| Crystal | Symmetry | System | Theory | Remark | Result | experiment |
|---|---|---|---|---|---|---|
| MgF2 (magnesium fluoride) | Pa-3 | - | HSE06@PBE | - | calculated bandgap energy 9.38 eV | MgF2 (P42/mnm): band gap = 12.0 eV |
| ZrO2 (zirconia) | C2/m | neutral V_O center (site 4 of 4), 36-atom simulation cell, O-rich chemical potentials | PBE | doubtful: it includes the strain energy of another functional's geometry | defect formation energy 6.16 eV | - |
| Al | - | (111) film, about 12 Å thick, with Ti for the outermost Al | r2SCAN | - | total magnetic moment per atom 0.53 μB/atom | - |
| ordered Cd0.5Zn0.5Te(11-20) surface | P3m1 | film 6.8 angstroms in thickness | PBE+D4 | - | E_vac − E_VBM 5.41 eV | - |
| ordered CdTe0.25Se0.75 | P-43m | - | PBE+D3(BJ) | - | Debye temperature from elastic wave velocities 163.7 K | - |
| In2NP(11-20) surface | P3m1 | film 5.8 angstroms in thickness | WC | - | calculated direct band gap 0.600 eV | - |
| ordered Al0.5Ga0.5H3 | Imma | Sn_Al center, substituted fraction x = 1/4 | revPBE | - | calculated largest energy gap near the Fermi level 0.574 eV; calculated HOMO-LUMO energy gap ΔEHL 0.000 eV | - |
| Li6VBr4Cl4 | I4/mmm | - | LDA | doubtful: the cell and its end members may not have kept one structure | formation energy referenced to the Fm-3m phases of Li6VCl8 and Li6VBr8 13.10 meV per atom | - |
| 6H-zinc selenide | P63mc | In_Zn center (site 1 of 3), substituted fraction x = 1/18 | PBEsol | doubtful | substitution energy 1.42 eV | - |
| ordered Zr0.5Ti0.5Si(010) surface | Pmc21 | film 5.1 angstroms in thickness | LDA | - | electron work function 3.85 eV | - |
| Hf2TiVO8 | Pm | - | PBEsol | - | largest local spin magnetic moment μ_spin 0.686 μ_B | - |
| NbMo2(010) surface | Fmmm | film 11.3 angstroms in thickness | r2SCAN | - | density of states within about 0.2 eV of the Fermi energy 0.668 states/eV per atom | - |
| W2MoN3 | P-6m2 | neutral V_N center (next to 3 Mo and 3 W), 24-site supercell | r2SCAN | - | density of states within about 0.4 eV of the Fermi energy 0.442 states/eV per atom | - |
| InGa2Sb3 | I-4m2 | - | PBEsol | - | bulk modulus B 48 GPa | - |
| CsReO4 (cesium perrhenate) | Fddd | - | PBEsol | - | lattice constant a 8.350 Å; unit-cell edge length b 8.357 Å; lattice parameter c 14.65 Å | - |
| AuBiAsCl | R3m | - | PBE+D3(BJ) | - | lattice constant a 3.851 Å; lattice parameter c 23.36 Å; theoretical density 8.575 g/cc; average distance from each atom to its closest neighbor 2.768 Å; mean interlayer d-spacing 7.786 Å | - |
| GeC5(11-20) surface | P3m1 | film 8.3 angstroms in thickness | LDA | - | E_vac − E_VBM 4.84 eV | - |
| Al2Ti(111) surface | Fm-3m | film 17.8 angstroms in thickness | PBE | - | density of states within about 0.2 eV of the Fermi energy 0.861 states/eV per atom | - |
| K2S (potassium sulfide) | Fm-3m | (111)-oriented surface, film 17.2 angstroms in thickness | LDA | - | CBM depth below vacuum 0.71 eV | - |
| rock-salt hafnium nitride | - | - | r2SCAN | - | bulk modulus B 292 GPa | bulk modulus = 260 GPa |
| CoNiSi2(001) surface | P21 | film 13.3 angstroms in thickness | PBEsol | - | surface energy 1.53 J/m2 | - |
| LaNi2B2C (lanthanum nickel borocarbide) | I4/mmm | (100)-oriented surface, film 3.8 angstroms in thickness | PBE | - | electron work function 3.83 eV | - |
| gamma-tellurium dioxide(010) surface | - | film 10.2 angstroms in thickness | PBE | - | E_vac − E_VBM 5.78 eV | - |
| wurtzite ZnS | P63mc | (11-20) surface, 5.7 Å film | PBE+D3(BJ) | - | E_vac − E_VBM 6.24 eV | ZnS (phase not stated): ionisation energy = 7.6 eV |